We ran ωB97M-V/SMD//B3LYP-D4 on the aqueous-phase water attack that cleaves the Si-O bond of a low-k carbon-doped oxide model (the Si(CH3)(OH)2-OSi(OH)3 cluster) (3 additional explicit water molecules, pure water, associative mechanism) (remark: this method missed its lab check) and found that its Δ‡G at 25 °C (greatest increase from the reactants or any preceding local minimum) is 101.6 kJ/mol and its log10 of the Eyring rate constant per bond (s⁻¹) in pure water at 25 °C is -5.0.

When an unsupported (001) nanosheet comprising 2 cationic layers of t-HfO2 (P42/nmc) (indices in the a, b, c = 3.6, 3.6, 5.2 Å setting, adsorbate-free, no symmetry breaking allowed) is calculated with r2SCAN on r2SCAN+rVV10 geometries (remark: not checked against measurements; keeps its phase only while its symmetry is held), the specific surface energy (mean of both faces) is 1.38 J m-2, the total energy relative to the bulk m-phase (P21/c) is 1239.3 meV per cation and the absolute vacuum-level difference between the two surfaces is 0.00 eV.

We ran B3LYP-D4/C-PCM on the second intermediate in the aqueous cleavage of the Si-O bond of SiF3-OSi(OH)3 (a cluster model of SiO2) by water (helped by NH3) (3 further explicit waters, etchant at 1 mol/L, associative path; at this point: adduct) and found that its Si–O distance to the leaving group is 1.645 Å.

We ran ωB97M-V//ωB97X-D3(BJ) on the gas-phase dissociative ionization e⁻ + AlH2(NEtMe2) → AlH2⁺ + NEtMe2 + 2 e⁻ (remark: not checked against measurements) and found that its thermochemical threshold E_th(0 K) is 8.09 eV.

When an O atom (bonded to 2 Ga and 1 Zn; 2.83 Å from the defect) at an O vacancy holding two H (charge +2; as one H on metal and a hydroxyl; the missing O was bonded to 1 In, 1 Ga and 1 Zn; nearest metals Ga at 1.8 Å, In at 2.4 Å, Zn at 2.5 Å, Zn at 3.0 Å and Ga at 3.6 Å) in am-InGaZnO4 is calculated with DFT-r2SCAN (remark: not checked against measurements; a learned potential made the glass; without the cell's charged background, about 0.2 eV higher per unit of positive charge; with the core hole its sign may differ), the O 1s binding energy shift without final-state effects, relative to the O average in the defect-free film is 0.08 eV and the change in the atom's initial-state O 1s binding energy on introducing the defect is 0.09 eV.

When tetragonal P42/nmc Hf0.5Zr0.5O2 with Sc and Ta substituting 6.25% and 6.25% of the cations, respectively (σ = 0, single SQS configuration, Hf14Zr14Sc2Ta2O64) is calculated with r2SCAN+rVV10 (remark: this method missed its lab check), the direction-averaged clamped-strain static permittivity is 59.5, the ε_min^S (static, smallest principal value) is 18.4, the median principal value of the static relative permittivity tensor, constant strain is 77.5 and the largest principal static dielectric constant at fixed strain is 82.6.

We ran r2SCAN+rVV10 on α-PbO2-type TiO2 with 2 In for Ti and 2 Sb for Ti in 8 formula units (lowest arrangement found, stress-free, space group C2/c) (remark: not checked against measurements; the α-PbO2-type cell's phonons weren't tested) and found that its shortest lattice parameter is 4.637 Å, its middle lattice parameter is 5.074 Å, its largest lattice constant is 5.615 Å, its volume per f.u. is 33.02 Å^3 and its maximum atomic displacement from ideal positions is 0.28 Å.

When the reaction CCHCHCCHC* → CCHCHC* + CHC* on Ru(0001) precovered with 9.8 O per nm² (1.02 nm² cell) is calculated with r2SCAN+rVV10//rev-vdW-DF2 (remark: the same calculation in rev-vdW-DF2 missed its lab check on clean surfaces' barriers; the layer rearranges into a higher form than its reference, and a lower one may exist; the barrier may be too low, as DFT didn't follow the whole path), the E_a from the adsorbed reactant is 1.55 eV, the reverse activation energy relative to the separately adsorbed products is 1.14 eV and the transition-state energy relative to that on the clean surface, both referenced to the gas phase is 2.86 eV.

When oxygen interstitial (O_i) in a-In-Ga-Zn-O with In:Ga:Zn = 1:2:1 (at a site where it rests at charge 0 as a peroxide ion, with O bonded to In at 2.14 Å, In at 2.20 Å, and O bonded to Zn at 2.01 Å, Zn at 2.21 Å, In at 2.25 Å) is calculated with HSE06 (relaxed in HSE06) (remark: a learned potential made the glass; not checked against measurements, and a related check on crystals missed; one site in one model), the effective correlation energy U is -1.28 eV.

When the gas-phase reaction RuBr3 + NH3 → RuBr2(NH2) + HBr is calculated with ωB97M(2)//PBE0-D3(BJ) (remark: not checked against measurements; a ground state's spin is unsure), the reaction enthalpy ΔH_r at T = 298 K is 47.6 kJ/mol.

When SnAuLa [P63mc] (DFT-r2SCAN optimised crystal structure) is calculated with PBEsol + Boltzmann transport with a constant mean free path (remark: the same calculation in r2SCAN missed its lab check; its Fermi surface is small, so slight doping could change this greatly), the effective carrier density derived from the magnitude of the averaged Hall coefficient at 295 K is 0.264 ×10²² cm⁻³ and the carrier Hall mobility normalised to a mean free path of 1 nm at 295 K is 1.29 cm²/Vs.

We ran HSE06 + transition-state theory with a kT/h prefactor on an O vacancy near the interface of HfO2/SiO2 on Si(110) (0.3 Å into the amorphous SiO2 from interface 1, the upper (110) face of Si against SiO2, total charge 0, reaction: Si-Si + H2 → Si-H + H-Si) (remark: one path at one site in one model; not checked against measurements) and found that its log10 k_f (k_f in s⁻¹, ZPE-corrected) at 125 °C is -1.6, its log10 k_f (k_f in s⁻¹, ZPE-corrected) at 400 °C is 4.6, its log10 of the backward rate constant in s⁻¹, including ZPE correction, at 125 °C is -16.2 and its log10 of the backward rate constant in s⁻¹, including ZPE correction, at 400 °C is -4.1.

When YCo2Si2 [I4/mmm] is calculated with DFT-r2SCAN, the cell length a is 3.853 Å and the c is 9.725 Å. When it is measured, a = 3.888, c = 9.734 Å (powder, X-ray diffraction).

When the gas-phase reaction C6H5NH2 + Si(OH)3(Si(OH)3) → SiH(OH)3 + Si(OH)3(NHC6H5) (second reactant: a molecular model of an oxygen vacancy, which is an Si-Si bond; surface modeled: silica) is calculated with PW6B95-D3(BJ)//ωB97X-D3(BJ) (remark: not checked against measurements), the H(TS) − H(separated reactants) at 298 K on the singlet (S = 0) surface is 104.5 kJ/mol.

We ran DFT-PBEsol on anatase TiO2 with 1 Sn for Ti in 8 formula units ((101) film at 0% biaxial strain, space group P-42m) (remark: not checked against measurements) and found that its ΔE_strain relative to the unstrained structure is 0.0 meV per formula unit and its mean in-plane stress (positive for tension) is 0.0 GPa.

When the O–Kr pair (neutral atoms, isolated) (lowest-energy electronic solution found, vs. two non-interacting atoms) is calculated with scalar-relativistic CCSD(T) (remark: not checked against measurements), the V(r = 2.8 Å) is 0.053 eV.

When wurtzite GaN with Zr on 6.25% of the cation sites and compensating vacancies on 2.08% of the cation sites (stress-free, one quasi-random Ga44Zr3N48 cell) is calculated with r2SCAN+rVV10, the calculated density is 6.004 g/cm3, the effective polar phonon frequency perpendicular to c is 537 cm^-1 and the effective polar phonon frequency along c is 501 cm^-1.

When the etch step (*Si)(*SiH)2SiH + H2O(g) + H2O(g) → (*Si)(*SiH)2Si(OH) + H2(g) + H2O(g) (H2O replacing H, with a second H2O as the proton's relay) on Si(110), with one H on each top Si atom (1.25 nm² cell) is calculated with HSE06-D3(BJ)//r2SCAN+rVV10 (remark: its k-points omit Γ, so the gap may be too wide), the calculated electronic band gap of the thin slab prior to the step, with surface states included is 2.51 eV, the position of the slab's highest filled level prior to reaction, with the vacuum level set to zero is -5.54 eV, the vacuum-aligned LUMO level of the starting slab is -3.03 eV, the calculated band gap of the thin slab at the transition state, including surface states is 2.43 eV, the calculated thin-slab E_gap incl. surface states after reaction and desorption of any volatile product is 2.50 eV and the vacuum-aligned highest occupied level of the product slab, free of gaseous products is -5.61 eV.

When the gas-phase reaction SbMe2(OiPr) → SbMe2 + OiPr is calculated with r2SCAN-D4//PBE0-D3(BJ) (remark: not checked against measurements), the bond strength as the dissociation enthalpy at T = 298 K is 279.7 kJ/mol.

When an intermediate species in the vapor-phase ligand exchange of RhCl(PF3)2 with AlI3 producing RhI(PF3)2 and AlClI2 (2S+1 = 1, both reactant-side and product-side bonds present) is calculated with r2SCAN-D4//ωB97X-D3(BJ) (remark: not checked against measurements), the ΔH_298 with respect to the isolated reactants is -187.8 kJ/mol.

We ran B3LYP-D4/C-PCM on the first intermediate in the aqueous cleavage of the Si-O bond of Si(OSiH3)2F-OSiH3 (a cluster model of SiO2) by water (helped by F⁻) (3 further explicit waters, etchant at 1 mol/L, associative path; at this point: adduct) and found that its Si–O distance to the leaving group is 1.655 Å.

When the reaction Y-O-H* + HfCl4 → Y-O-HfCl3* + HCl (next cycle's ligand exchange; following O-H* + YCp3 → O-Y(C5H5)2* + CpH and then O-Y(C5H5)2* + H2O → O-Y(C5H5)(OH)* + CpH and then O-Y(C5H5)(OH)* + H2O → O-Y(OH)2* + CpH; the grafted Y is bonded to three O and one OH of the surface) on low-cristobalite SiO2(101) with 4.9 single silanol groups per square nanometre (slab model with a 1.63 nm² lateral cell) is calculated with ωB97M-V//r2SCAN+rVV10 (remark: r2SCAN+rVV10 missed its lab check on barriers; a surface group had already gained or lost an atom, unlike in the equation; no saddle was found; the starting fragment isn't quite the equation's), the barrier height referenced to the adsorbed state is 2.02 eV.

When gaseous TiF3Cl⁻ (doublet, anion of: chlorotrifluorotitanium) is calculated with ωB97X-D3(BJ), the E_ZPE is 0.180 eV, the lowest harmonic vibrational frequency is 94 cm^-1 and the highest ν_harm is 639 cm^-1.

We ran DFT-r2SCAN on a Ti vacancy in a stack of orthorhombic Hf0.5Zr0.5O2 between TiN(111) electrodes with 5.6 more O per nm² (2.3 Å inside the electrode from interface 1, at a site bonded to 6 N, 6.3×10¹³ per cm²) (remark: one site in one model; not checked against measurements) and found that its formation energy at the electrode's Fermi level (against hcp Ti) is 3.10 eV.

When the aqueous cleavage of the Si-C bond of Si(OH)3-CH2NH2 (a cluster model of a low-k film, as made or after a plasma) by F⁻ (3 further explicit waters, etchant at 1 mol/L, associative path) is calculated with LC-ωPBE-D3(BJ)/SMD//B3LYP-D4 (remark: this method missed its lab check), the ΔG_RC relative to isolated reactants (T = 25 °C) is 17.6 kJ/mol, the activation free energy from the separated reactants to the first transition state (Si–F bond formation) at 25 °C is 72.1 kJ/mol, the free energy ΔG of the reaction intermediate referenced to infinitely separated reactants (adduct, 25 °C) is 55.5 kJ/mol, the Gibbs free energy of TS2 (Si–C bond cleavage with H transfer) relative to the separated reactants at 25 °C is 126.7 kJ/mol and the Gibbs free energy of the product complex relative to the separated reactants at 25 °C is -74.4 kJ/mol.

We ran r2SCAN ΔSCF on r2SCAN+rVV10 geometries on a Si atom (in SiH; bonded to H, and to 2 Ru of the surface) of reacted SiH2 (split into SiH (on Ru) and H (on Ru)) on clean RuAl(110) slab (surface coverage 1.00 nm⁻²) (remark: its lab check passed, but had no case like this; other products may be lower) and found that its silicon 2p3/2 electron binding energy below the Fermi level after calibration against a single experimental peak is 99.17 eV.

We ran DFT-HSE06 on hydrogen interstitial (H_i) in a-In-Ga-Zn-O with In:Ga:Zn = 4:2:3 (168-atom supercell, sample 2, E_F at the CBM, referenced to ½H2) (remark: a learned potential made the glass; the activation energy is too high, to judge by measurements) and found that its E_f + E_m (lowest formation energy, long-range migration barrier), q = +1 is 0.08 eV.

We ran RPBE//rev-vdW-DF2 on the reaction 53/3 CuAl2(s) + Cu(dmap)2(g) → 2/3 Al2O3(s) + 10/3 Al4C3(s) + 56/3 CuAl(s) + 2 AlN(s) + 12 H2(g) (dmap: 1-dimethylamino-2-propoxide) (remark: this method missed its lab check, putting depositions too far uphill) and found that its ΔE_el for the reaction is -9.52 eV, its Gibbs reaction energy at 200 °C, all gases at 1 bar each is -17.27 eV, its Gibbs reaction energy at 300 °C, all gases at 1 bar each is -18.29 eV and its Gibbs reaction energy at 400 °C, all gases at 1 bar each is -19.34 eV.

We ran PW6B95-D3(BJ)//ωB97X-D3(BJ) on the pre-reaction complex for the gas-phase abstraction reaction Zn(C2H5)2 + H → Zn(CH3CH)(C2H5) + H2 (S = 1/2) (remark: not checked against measurements) and found that its ΔH_298 with respect to the isolated reactants is -72.8 kJ/mol.

When W on Si's site in 4H-SiC [P63mc] (on the quasi-cubic site of Si, net spin 1 μB at charge +1 and 2 μB at charge 0) is calculated with DD-r2SCAN, the configuration coordinate displacement ΔQ for the +1/0 transition is 0.70 amu^½ Å and the max. atomic displacement, +1/0 is 0.05 Å.

When gaseous SnH2(OMe) (name: dihydrido(methoxo)tin) is calculated with binary-encounter-Bethe (BEB) theory on Hartree-Fock orbitals with an ωB97M-V threshold (remark: not checked against measurements), the total electron-impact ionization cross section at 70 eV is 8.97 Å², the total electron-impact ionization cross section at 100 eV is 8.62 Å², the total electron-impact ionization cross section at 200 eV is 6.74 Å², the total electron-impact ionization cross section at 500 eV is 3.91 Å² and the total electron-impact ionization cross section at 1000 eV is 2.36 Å².

When an adlayer of atomic F on Mo/N-terminated β-Mo2N(001) (1.08 nm² cell) is calculated with r2SCAN+rVV10//rev-vdW-DF2 (remark: not checked against measurements; the surface itself rearranges), the E_form per adsorbate (mean, 16.7 nm⁻², F2(g) reference) is -3.57 eV.